Calculated properties

formula & symmetry & case & observed & method & remark & result \\
\hline
CoNi3Cu2 & P4mm & (110) surface, 7.0 Å film & - & r2SCAN+rVV10 & - & workfunction 4.70 eV \\
NaLiV2Se4 & C2/m & - & - & MACE-MPA-0 (machine-learned potential) & - & cell volume per atom 19.4 Å^3/atom \\
orthorhombic copper cadmium germanium sulfide & - & Bi_Cd, site fraction 1/4 & - & r2SCAN & - & ΔE_sub 2.33 eV \\
W2MoSe2Te4 & P-6m2 & neutral W-on-Te antisite (site 2 of 2), 36-atom cell, from the pure elements & - & r2SCAN+rVV10 & - & formation enthalpy 4.73 eV \\
chromium gallium carbide Cr3GaC2 & P63/mmc & Ga_Cr (q = 0) (6-fold site), 48 atoms/cell & - & r2SCAN & - & mean density of states in a window of roughly ±0.4 eV centred on E_F 0.450 states/eV per atom; spin polarization near E_F 48.57 %; net magnetic moment of the simulation cell (spin only) 40.65 μB; maximum atom-resolved spin moment 2.011 μB \\
epsilon-Fe3Ge & - & Pb_Ge, site fraction 1/6 & - & MACE-MPA-0 (machine-learned potential) & - & ΔE_sub 2.32 eV \\
ordered Sn0.25Ge0.75 & Pmm2 & (110) face, d_slab = 3.5 Å, hydrogen termination & - & r2SCAN & - & E_surf with the bulk solid and H2 molecules as reference states 0.436 J m⁻² \\
cadmium hafnium tin oxide Cd2HfSnO6 & R3 & Al_Sn, site fraction 1/4 & - & r2SCAN+rVV10 & - & net magnetic moment of the simulation cell (spin only) 1 μB; maximum atom-resolved spin moment 0.121 μB \\
LaNbO4 (lanthanum niobate) & I41/a & - & LaNbO4 (monoclinic fergusonite, C2/c): band gap 4.35 eV (powder, UV-vis diffuse reflectance) & HSE06 & - & calculated lowest direct band-gap energy E_dir 5.940 eV \\
iron silicide Fe13Si3 & Pm-3m & - & - & PBEsol & - & lattice constant a 5.542 Å \\
SrS2 & C2/c & neutral S vacancy, 24-atom cell, Sr-rich & - & LDA & doubtful: it includes the strain energy of another functional's geometry & formation enthalpy -1.13 eV \\
BaPdRhGe2 & I-4m2 & neutral Ge-on-Rh antisite, 25-atom cell, from the pure elements & - & PBEsol & - & formation enthalpy 1.26 eV \\
VMoMn4 & F-43m & neutral V-on-Mo antisite, 24-atom cell & - & r2SCAN & - & mean outward displacement of first-shell atoms from the defect site -0.016 Å; greatest distance moved by any host atom 0.018 Å \\
RhNiCu2Al4 intermetallic & C2 & Pt_Ni, site fraction 1/4 & - & PBEsol & - & ΔE_sub -0.59 eV \\
CBiO3 & - & V_C (q = 0) in a sheet, relative to the pure elements, supercell of 40 atoms & - & PET-OMat-S (machine-learned potential) & - & formation enthalpy 7.22 eV \\
HfPdCu intermetallic & P4/nmm & - & - & r2SCAN+rVV10 & - & mean density of states in a window of roughly ±0.4 eV centred on E_F 0.310 states/eV per atom \\
CuAl2-type iron digermanide & - & - & ordered moment 1 μB (for Fe, 4.2 K, approximate) & LDA & - & mean density of states in a window of roughly ±0.4 eV centred on E_F 0.624 states/eV per atom; spin polarization near E_F -30.58 %; maximum atom-resolved spin moment 1.167 μB \\
BaNiCu2 & R-3m & Fe substituting for Cu, 1 in 16 & - & r2SCAN+rVV10 & - & mean density of states in a window of roughly ±0.4 eV centred on E_F 0.585 states/eV per atom; spin polarization near E_F -3.23 %; net magnetic moment of the simulation cell (spin only) 3.431 μB; maximum atom-resolved spin moment 2.967 μB \\
MgZrPtAg intermetallic & F-43m & - & - & HSE06 & doubtful: it includes the strain energy of another functional's geometry & E_f -0.63 eV atom⁻¹ \\
CaY2ZrP4 & P2/m & Ti substituting for Zr, 1 in 4 & - & HSE06 & doubtful: it includes the strain energy of another functional's geometry & ΔE_sub 1.40 eV \\
La2NiCu3Si4 & P-4m2 & - & - & SOGGA11 & - & mean density of states in a window of roughly ±0.4 eV centred on E_F 0.384 states/eV per atom \\
NiAuSn6 intermetallic & R-3 & - & - & PBEsol & - & C33 75.86 GPa; C44 22.32 GPa; Poisson's ratio (Voigt–Reuss–Hill average) 0.377; isotropic aggregate V_P 3.347 km/s; polycrystalline transverse sound velocity 1.486 km/s; Debye temperature derived from elastic moduli 174.4 K \\
ordered Hg0.25Zn0.75Se & P3m1 & (11-20) face, 10.1 Å thick film & - & HSE06 & - & surface energy per unit area 0.21 J m⁻² \\
Sc5Rh4Sn intermetallic & P4/mmm & (110) face, 8.9 Å thick film & - & PBEsol & - & workfunction 3.94 eV \\
Cu2HgSnS4 & I-42m & As substituting for Sn, 1 in 4 & - & rMS-RPBEl & doubtful: it includes the strain energy of another functional's geometry & ΔE_sub 1.47 eV \\
Co2GaGe2 & P-3m1 & - & - & PBEsol & - & lowest optical phonon frequency at Γ (imaginary shown as negative) 140.6 cm⁻¹ \\
zirconium titanium chromium nitride Zr2Ti2CrN5 & I4/mmm & - & - & PBEsol & - & E_f -1.57 eV atom⁻¹ \\
CoSn2 & I4/mcm & Hf substituting for Co, 1 in 8 & - & r2SCAN & - & lattice constant a 6.440 Å; unit-cell parameter c 5.465 Å; average distance from the dopant site to its 10 nearest neighbors 2.859 Å; lattice volume change on a per-atom basis 4.843 % \\
Ba2NH (barium nitride hydride) & P-3m1 & (11-20) face, 3.9 Å thick film & - & LDA & - & calculated bandgap 1.06 eV \\
FeB-type titanium monoboride & - & - & a = 6.12, b = 3.06, c = 4.56 Å (diffraction, on the paper's own axes) & r2SCAN & - & lattice constant a 6.103 Å; b-axis lattice constant 3.047 Å; unit-cell parameter c 4.557 Å \\
ordered Mg0.75Zn0.25O & Cm & - & - & HISS & - & calculated bandgap 5.28 eV \\
Tl2PdClBr3 & Amm2 & (010) face, 10.1 Å thick film & - & HISS & - & CBM depth below vacuum 3.46 eV \\